compound	space group	case	functional	remark	result	experiment
InCa<sub>2</sub>O<sub>3</sub>F	No. 129	-	HISS	without LO-TO splitting	ω<sub>max</sub>(Γ) 722 1/cm	-
BaFeO3	Pm-3m	-2.25% biaxial strain in the (001) plane	HSE06	-	volume per atom 11.9 Å³/atom	unstrained BaFeO3 (R3m): volume = 13.08 Å³/atom (293 K, diffraction)
BiBaBO<sub>4</sub>	No. 12	-	SevenNet-l3i5 (machine-learned potential)	-	lowest zone-centre optic mode frequency (negative when imaginary) 32.05 1/cm	-
ordered Ga<sub>0.75</sub>Al<sub>0.25</sub>P	No. 8	-	MACE-MPA-0 (machine-learned potential)	-	volume per atom 20.8 Å³/atom	-